Computed values

intermetallic Pt₂NiAl₄(101̄0) slab (space group R3̄m), 3.6 Å film by r²SCAN+rVV10 => theoretical band gap 0.00 eV
intermetallic Zr₆Ru₅Pd(001) slab (space group Immm), 13.8 Å film by HSE06 => theoretical band gap 0.00 eV
scandium bismuth telluride Sc₅Bi₄Te (space group I4/m), (110) slab, 13.2 Å film by HISS => theoretical band gap 0.00 eV
SrZn3 (space group R-3m), (11-20) surface, 8.6 Å film by PBEsol => theoretical band gap 0.00 eV
tetragonal molybdenum monoboride(100) slab, 7.8 Å film by r²SCAN+SOC => theoretical band gap 0.00 eV; vs observed: bulk MoB (α, I41/amd): band gap 0 eV (metallic, no gap)
LaSO(110) slab (space group Cmce), 10.7 Å film by PBEsol+D3(BJ) => theoretical band gap 1.84 eV; vs observed: bulk LaSO (Cmce): band gap 2.56 eV (powder, diffuse reflectance)
Ti₅GeSb₂(101) slab (space group I4/mcm), 6.9 Å film by HSE06 => theoretical band gap 0.00 eV
Zr2NbTe6 (space group C2/m), sheet, 2 layers by HSE06+D3(BJ) => theoretical band gap 0.00 eV
intermetallic Ta₅Ga₃, film, in (100) orientation,, about 10 Å thick, with In for the outermost Ga by PBEsol => theoretical band gap 0.00 eV
intermetallic Sc₂Ir₃Ga (space group P3̄m1) by OFR2 => theoretical band gap 0.00 eV
CsVCl6 (space group C2/m) by sX-LDA => theoretical band gap 1.90 eV
palladium indium antimonide Pd₇InSb₂ (space group I4/mmm) by SOGGA => theoretical band gap 0.00 eV